Computed values

## hcp Sc (P6₃/mmc, #194)
GGA-PBE results
ρ_calc: 3.03 g/cm3
E_coh: 4.12 eV atom⁻¹
total DOS at the Fermi energy: 2.09 per eV per atom
experimental value: density 2.99 g/cm³ (α, 293 K), cohesive energy 3.93 eV per atom

## platinum silicide Pt₂Si (Pnma, #62)
r²SCAN results
volume per atom: 14.7 Å³/atom
experimental value: Pt2Si (I4/mmm): volume 15.49 Å³/atom (diffraction)